rVV10+U+SOC run on ilmenite NiTiO3 [R-3], -1% uniaxial strain along [0001] (remark: not the ground state) finished: magnetic moment = 0.40 μ_B/atom; vs experiment: unstrained NiTiO3 (R-3): saturation moment per atom 0.446 μB (in a saturating field, 1.5 K, pulsed-field magnetisation)
r2SCAN run on SrMgPdGe2 [F222] finished: lattice parameter a = 6.102 Å, b lattice parameter = 6.106 Å, lattice parameter c = 11.17 Å, crystal density = 5.805 g/cm3, average nearest-neighbor distance = 2.723 Å, mean Ge–neighbor distance (5 nearest neighbors) = 2.621 Å
RS-DDH run on trigonal In₂AlP₂As [P3m1], -0.5% isotropic strain within the (0001) plane finished: theoretical minimum direct band gap = 1.608 eV
SOGGA11 run on monoclinic ZrTa₃Si₃GeTe₄ [Cm] (remark: doubtful: it includes the strain energy of another functional's geometry) finished: formation enthalpy = -0.54 eV/atom
TASK run on cubic CeAu₂Al [Fm3̄m] finished: DOS near EF (about ±0.2 eV) = 0.837 states/eV per atom, spin polarization ratio near the Fermi energy = 49.86 %, largest local magnetic moment (spin contribution) = 0.707 μ_B
MACE-MPA-0 (machine-learned potential) run on cubic Mn₃Pb [Fm3̄m], fixed Mn₃Ge cell finished: lowest zone-center optical phonon frequency (negative if imaginary) = 200.0 cm-1
r2SCAN run on tetragonal ordered AgBr₀.₂I₀.₈ [I4/mmm] (remark: without LO-TO splitting) finished: maximum zone-center phonon frequency (no LO-TO splitting) = 120 cm-1
BEEF-vdW run on CuAl [P4/mmm] finished: DOS near EF (about ±0.2 eV) = 0.320 states/eV per atom, average electron speed at the Fermi level = 9.107 10⁵ m/s
PET-OMat-S (machine-learned potential) run on cubic Nb₆PdGa [Pm3̄] finished: lowest zone-center optical phonon frequency (negative if imaginary) = 86.43 cm-1
PBEsol run on rhombohedral RaPbSe₂ [R3̄m] (remark: without LO-TO splitting) finished: maximum zone-center phonon frequency (no LO-TO splitting) = 138 cm-1
MACE-MPA-0 (machine-learned potential) run on TiTa2NbC4 [Pmm2] (remark: without LO-TO splitting) finished: maximum zone-center phonon frequency (no LO-TO splitting) = 680 cm-1
PET-OMat-S (machine-learned potential) run on rhombohedral CsNa₂LaI₆ [R3] finished: lowest zone-center optical phonon frequency (negative if imaginary) = 24.21 cm-1
PET-OMAD-S (machine-learned potential) run on Mg3CdS3Se [Cm] finished: incompressibility = 54 GPa
HSE06 run on HfFeIrTl [F-43m] finished: atomic volume = 16.4 Å³ per atom
LDA run on TiCuGaAl [Pmmm] finished: DOS near EF (about ±0.2 eV) = 0.419 states/eV per atom, average electron speed at the Fermi level = 4.775 10⁵ m/s
r2SCAN run on orthorhombic magnesium orthovanadate [Cmce], under uniaxial strain of +3.6% in the [001] direction, other dimensions fixed finished: average nearest-neighbor distance = 1.801 Å, distance from magnesium to the closest atom in its first coordination shell = 2.031 Å, first-shell Mg bond distance (max.) = 2.164 Å
HSE06 run on Mg3ZnO4 [P4/mmm], -4.5% uniaxial strain along [100] finished: theoretical minimum direct band gap = 5.314 eV
PET-OMAD-S (machine-learned potential) run on beta-tungsten monoboride [Cmcm] finished: G_Hill = 176.6 GPa, isotropic Young's modulus in the Voigt–Reuss–Hill (VRH) scheme = 445.8 GPa, polycrystalline Poisson's ratio ν (Hill average) = 0.262, polycrystalline longitudinal elastic wave velocity vl = 5.907 km/s, polycrystalline transverse sound velocity = 3.353 km/s, Debye temperature (elastic) = 510.2 K; vs experiment: Young's modulus 608 GPa (β, orthorhombic Bf CrB-type); WB (I41/amd): Debye temperature 391 K (calorimetric, low-temperature specific heat)
r2SCAN run on monoclinic Ti₃MoAl₄ [C2/m] finished: formation enthalpy = -0.41 eV/atom
r2SCAN+rVV10 run on cubic Ru₂CuAl [Fm3̄m] finished: atomic volume = 12.9 Å³ per atom
vdW-DF3-opt2 run on MoSi2-type Au₂Al (remark: without LO-TO splitting) finished: maximum zone-center phonon frequency (no LO-TO splitting) = 188 cm-1
PBEsol run on tetragonal LiCd₂GaS₄ [I4̄2m], -1.5% isotropic strain within the (001) plane finished: elastic strain energy = 1.475 meV atom⁻¹, mean biaxial stress (tension positive) = -0.720 GPa
HSE06 run on YZn2Ga2 [I4/mmm], at 1.5 GPa finished: theoretical energy band gap = 0.00 eV
HSE06 run on tetragonal PtCuGa₂ [I4̄m2] finished: C13 = 101.9 GPa, C33 = 231.1 GPa, C44 = 46.83 GPa, polycrystalline Poisson's ratio ν (Hill average) = 0.381, polycrystalline longitudinal elastic wave velocity vl = 4.115 km/s, polycrystalline transverse sound velocity = 1.807 km/s